Simulation summary

Calculations on CoSi (space group P63/mmc) (started as wurtzite) with DFT-PBEsol yield an average volume per atom of 14.4 Å³/atom.
With DFT (LDA), we obtain for fcc Hf an average volume per atom of 20.6 Å³/atom. Experimentally, Hf (P63/mmc) has a volume of 22.35 Å³/atom (diffraction).
With DFT-PBEsol, we obtain for tetragonal Pb2HfTiO6 (space group P4mm) (remark: doubtful) a lattice parameter c of 8.250 Å and an average Hf-site bond length (5 nearest neighbors) of 2.021 Å.
With rev-vdW-DF2, we obtain for hexagonal TiReTe4 (space group P-6m2) (4 GPa) an average volume per atom of 24.4 Å³/atom.
With HSE06@PBE, we obtain for tetragonal Y2SiWO8 (space group I-4) a calculated energy gap of 4.73 eV.
With MACE-MPA-0 (machine-learned potential), we obtain for K2LaNdO4 (space group I-4m2) a lowest optical-branch frequency at the BZ center (negative for an imaginary mode) of -115.0 cm⁻¹.
With DFT-PBEsol, we obtain for tetragonal In2Ga5N7 (space group I-4m2) ((001)-plane biaxial strain: -0.8%) an average volume per atom of 12.4 Å³/atom.
With DFT-PBEsol, we obtain for monoclinic Pt3Al4 (space group C2/m) an average volume per atom of 17.0 Å³/atom.
Calculations on monoclinic GeSiO4 (space group Cc) ((100)-plane biaxial strain: +2%) with revTPSS (remark: doubtful) yield a directionally averaged hole effective mass (harmonic mean) of 4.131 m_0.
Calculations on orthorhombic Cu6GaSn (space group Pmm2) ((001)-plane biaxial strain: +0.8%) with DFT-PBEsol (remark: doubtful: the k-mesh, or the interpolation on it, may be too coarse) yield an electronic density of states near the Fermi level (within about 0.2 eV) of 0.291 states/eV per atom.
With GW (G0W0 from PBE), we obtain for ZrO2 (space group P42/nmc) (-2% biaxial strain in the (110) plane) a calculated minimum direct energy gap of 5.453 eV. Measurements on ZrO2 (tetragonal, P42/nmc) find a smallest direct gap of 5.87 eV (film, nanostructure, 5 nm layers in Al2O3 nanolaminate, Al2O3 absorption subtracted, optical transmission and reflection).
Calculations on PtNi3Si4 (space group P21) (+3% uniaxial strain along [001]) with DFT-PBE yield an average volume per atom of 13.1 Å³/atom.
Calculations on orthorhombic HFeO2 (space group Pmn2_1) (+2.25% shear deformation between [100] and [001]) with DFT (LDA) yield an electronic density of states near the Fermi level (within about 0.2 eV) of 0.516 states/eV per atom, a spin polarization near the Fermi level of -99.39 %, a highest spin magnetic moment among all atomic sites of 0.909 μ_B, an E(ε) − E(0) of 1.437 meV per atom and a shear component of the stress tensor of 2.826 GPa. Experimentally, HFeO2 (Pnma) has an ordered moment of 4.45 μB (for Fe, at 15 K, by neutron diffraction, on a powder).
Calculations on tetragonal InGa5Al2N8 (space group I-4m2) (+1% biaxial strain in (001), no Poisson relaxation) with MACE-MPA-0+D3(BJ) (machine-learned potential) yield an E(ε) − E(0) of 2.585 meV per atom and an average in-plane stress (tensile positive) of 3.568 GPa.
Calculations on Janus SnSSe (space group P3m1) with PET-MAD-S 1.6+D3(BJ) (machine-learned potential) yield an average volume per atom of 24.4 Å³/atom.
Calculations on tetragonal TiRh ((001)-plane biaxial strain: +1.2%) with DFT-r2SCAN yield an average volume per atom of 14.9 Å³/atom. Experiment gives unstrained TiRh (P4/mmm) a volume of 14.95 Å³/atom (diffraction).
With DFT-PBEsol, we obtain for orthorhombic YCr5Fe7 (space group Imm2) a maximum first-shell bond length around chromium of 2.611 Å.
With PET-OMAD-S+D3(BJ) (machine-learned potential), we obtain for rutile ZnF2 (space group P42/mnm) (at 2.5 GPa) a lowest optical-branch frequency at the BZ center (negative for an imaginary mode) of -49.79 cm⁻¹.
Calculations on orthorhombic Na2GeO3 (space group Cmc2_1) ((001)-plane biaxial strain: +2.25%) with HSE06@PBE yield a calculated energy gap of 4.73 eV.
With DFT (LDA), we obtain for hexagonal Sn2SiC (space group P-6m2) (remark: doubtful: it relaxed to a cell whose proportions differ from the given one's by over 8%) an enthalpy of formation of 1.45 eV atom⁻¹.
With revPBE, we obtain for tetragonal InBN2 (space group P-4m2) an average volume per atom of 10.4 Å³/atom.
Calculations on Ti3VCN3 (space group Amm2) with MACE-MPA-0 (machine-learned potential) yield an average volume per atom of 9.4 Å³/atom.
With r2SCAN+D3(BJ)-ATM, we obtain for hexagonal CO2 (space group P6_222) an average volume per atom of 8.0 Å³/atom. Experiment gives CO2 (Pa-3) a volume of 14.82 Å³/atom (150 K, diffraction).
With DFT (LDA), we obtain for GeI4 (space group P-43m) an average volume per atom of 39.9 Å³/atom. When GeI4 (Pa-3) is measured, the volume is 42.02 Å³/atom (diffraction).
With GW (G0W0 from PBE), we obtain for HfSSe (space group P3m1) a calculated energy gap of 1.28 eV.
Calculations on CuCl (space group Fm-3m) with PBE+SOC yield a calculated energy gap of 0.50 eV. When CuCl (γ) is measured, the band gap is 3.4 eV (direct).
With DFT-r2SCAN, we obtain for orthorhombic SnGeSi6 (space group Amm2) (+1.6% uniaxial deformation along [010], cell otherwise fixed) an average nearest-neighbor distance ⟨dNN⟩ of 2.408 Å, a minimum first-shell distance around Sn of 2.524 Å and a maximum first-shell bond length around tin of 2.555 Å.
Calculations on cubic Li5Nb4O8 (space group F-43m) with DFT-PBE (remark: doubtful: the cells may differ in a second way, such as a distortion that only some of them made, so their differences needn't come from the stated change) yield an electronic density of states near the Fermi level (within about 0.4 eV) of 0.427 states/eV per atom.
With Vashishta (force field), we obtain for beta-quartz SiO2 (+2% [11-20] uniaxial strain) an average volume per atom of 13.5 Å³/atom. Experiment gives unstrained SiO2 (P6222) a volume of 13.23 Å³/atom (diffraction).
Calculations on Re3B (space group Cmcm) (-2.4% uniaxial strain along [100]) with DFT-PBE yield an electronic density of states near the Fermi level (within about 0.2 eV) of 0.545 states/eV per atom and a σ (uniaxial, tension positive) of -11.34 GPa.
With WC, we obtain for tetragonal RhCd2 (space group P4/mmm) ((001)-plane biaxial strain: +0.8%) (remark: without LO-TO splitting) a highest phonon wavenumber at q = 0 (without LO–TO splitting) of 228 cm⁻¹.
With MACE-MPA-0 (machine-learned potential), we obtain for tetragonal HfSi2 (space group I4/mmm) a total energy with respect to the Cmcm structure of 263.9 meV per atom.